How well do first-principles methods describe Ti2GaC MAX phase (P63/mmc)?

Lattice constant c. Measurements give 13.52 Å (MAX phase). Calculations give 13.36 Å with r2SCAN and 13.3 Å with PBEsol.

Lattice constant a. Measurements give 3.07 Å (MAX phase) and 3.063 Å (single crystal, X-ray diffraction). Calculations give 3.045 Å with PBEsol and 3.071 Å with r2SCAN.